Computed values

perovskite ZnGeO₃ (Pnma, No. 62), Cd_Zn, 1 of 8 replaced
functional: r2SCAN
substitution energy: 0.89 eV

La₂LuScO₆ (P6̄m2, No. 187)
functional: r²SCAN+D3(BJ)-ATM
energy of formation: -3.77 eV/atom

MnAsS₄, ultrathin sheet
functional: r2SCAN
density of states within about 0.4 eV of the Fermi level: 0.190 states/eV per atom
spin polarisation near the Fermi level: 4.07 %
largest spin moment on one atom: 2.796 μB

GaBP₂ (Pmc2₁, No. 26), neutral Gaᵢ, 32-atom cell, chemical potentials of the pure elements
functional: LDA
remark: doubtful: it includes the strain energy of another functional's geometry
defect formation energy: 3.27 eV

Cu2PS4 (I-42m), As substituting for P, 1 in 8
functional: LDA
density of states within about 0.4 eV of the Fermi level: 0.681 states/eV per atom

AuInTe₂ (P2₁, No. 4), As_Te (4-fold site), 1 of 16 replaced
functional: HSE06
calculated widest gap near the Fermi level: 0.352 eV
calculated gap between filled and empty levels: 0.000 eV

RaFAt (P4/nmm, No. 129)
functional: HISS
mean electron mass: 0.22 m_e

TiTaCN (R3m, No. 160), neutral V_C, 28-atom supercell
functional: r2SCAN
mean outward shift of the defect site's first shell of neighbours: 0.100 Å
largest shift of a host atom: 0.148 Å

AuZnGe (F4̄3m, No. 216), Ni_Zn, 1 of 8 replaced
functional: PET-OMat-S (machine-learned potential)
substitution energy: 0.66 eV

Al₄NP₃ (R3m, No. 160), (112̄0) surface, 5.5 Å slab
functional: PBEsol
electron affinity: 4.88 eV

YHf2Ni9 (C2/m), neutral Ni vacancy (site 2 of 3), 36-atom cell, from the pure elements
functional: r2SCAN
defect formation energy: 0.97 eV

CeCuOTe (P4/nmm), (100) surface, 12.1 Å film
functional: PBEsol+SOC
remark: doubtful
density of states within about 0.2 eV of the Fermi level: 1.792 states/eV per atom
largest spin moment on one atom: 0.794 μB
largest orbital moment on one atom, in size: 1.014 μB

Pb₃CdSSe₃, ultrathin sheet
functional: SCAN
remark: doubtful
ionization energy: 4.80 eV

Ta₈Au (I4/mmm, No. 139)
functional: PET-OMAD-S (machine-learned potential)
volume: 17.5 Å³/atom

Tl₂ZnSnS₄ (C2, No. 5)
functional: r2SCAN
volume: 26.9 Å³/atom

Mg₆MnGa₂, slab cut parallel to the (101̄0) plane, around 14 Å in thickness, indices relative to the ordered structure's axes
functional: LDA
remark: not the ground state
density of states within about 0.2 eV of the Fermi level: 0.583 states/eV per atom
spin polarisation near the Fermi level: -35.95 %
largest spin moment on one atom: 3.811 μB

V₄Cr₂Mn₃ (P3̄m1, No. 164), neutral v_V (next to 3 Cr, 7 Mn and 4 V), 36-atom supercell
functional: r2SCAN
mean outward shift of the defect site's first shell of neighbours: -0.030 Å
largest shift of a host atom: 0.145 Å

Hf3Zn3N (Fd-3m), La substituting for Hf, 1 in 12
functional: TM
density of states within about 0.4 eV of the Fermi level: 0.582 states/eV per atom

Sr₂AgAuO₄ (C2/m, No. 12)
functional: AM05
calculated widest gap near the Fermi level: 1.477 eV
calculated gap between filled and empty levels: 1.477 eV

V₅Au (Cmmm, No. 65), (100) surface, 6.5 Å slab
functional: PBEsol
surface energy: 2.65 J/m2

Y₂Ir₄GaGe₃ (P4̄m2, No. 115), neutral Ga_Y, 30-atom cell, chemical potentials of the pure elements
functional: r2SCAN
defect formation energy: 3.84 eV

MnFeAl₂ (Cmcm, No. 63), neutral Al_Fe, 32-atom supercell
functional: PBEsol
largest shift of a host atom: 0.170 Å

RbAgPtF₆ (P312, No. 149), O_F, dopant: O, 16.7%
functional: vdW-DF-cx
net spin moment of the cell: 1 μB
largest spin moment on one atom: 0.362 μB

Ca₂RhNiGe₂ (P4̄m2, No. 115), Fe_Rh, 1 of 4 replaced
functional: r2SCAN
lattice constant a: 4.184 Å
lattice constant c: 6.741 Å
mean distance from the doped site to its 4 nearest neighbours: 2.414 Å
change in volume per atom: -0.105 %

BaPb2F5I (P4/nmm), (100) surface, 6.0 Å film
functional: HSE06
ionization energy: 7.25 eV

BaCaCu₂Si₂ (P3̄m1, No. 164), neutral V_Ca, 24-atom supercell
functional: optB86b-vdW
remark: doubtful: the average over energy may be far from the value at the Fermi level itself, and can even change the other way
density of states within about 0.4 eV of the Fermi level: 0.660 states/eV per atom

MgPt₃ (Pm3̄m, No. 221)
functional: PET-OMat-S (machine-learned potential)
energy of formation: -0.59 eV/atom
expt.: formation enthalpy = -178 kJ/mol, or -0.4612 eV/atom (powder, 298 K, solution calorimetry in tin)

Mg₃MnO₄ (I4/mmm, No. 139), (100) surface, 6.4 Å slab
functional: HSE06
remark: not the ground state
largest spin moment on one atom: 4.372 μB

InTe (Fm3̄m, No. 225), As_In, dopant: As, 12.5%
functional: v2-sregTM
density of states within about 0.4 eV of the Fermi level: 0.443 states/eV per atom

Hf₂ZrTiN₄ (R3̄m, No. 166), Mo_Hf, 1 of 8 replaced
functional: HSE06
substitution energy: 2.96 eV

ZnWO₄ (P2₁/c, No. 14), (010) surface, 11.7 Å slab
functional: HSE06
surface energy: 0.09 J/m2

Rb₂ScAgF₆ (R3̄, No. 148)
functional: LDA
energy of formation: -3.10 eV/atom